Simulation summary

Formula	Space group	Functional	Mean atomic volume [Å3/atom]	observed
MnO	R3̄m	DFT-PBE	10.9	MnO (Fm-3m): volume = 10.96 Å³/atom (diffraction)
GdRh₃Se	Pm3̄m	DFT (r2SCAN)	19.3	-
NaFeOF₂	Pna2₁	r2SCAN+U	11.4	-
Mn2Mo3O8	P3m1	DFT (r2SCAN)	11.5	Mn2Mo3O8 (P63mc): volume = 11.50 Å³/atom (diffraction)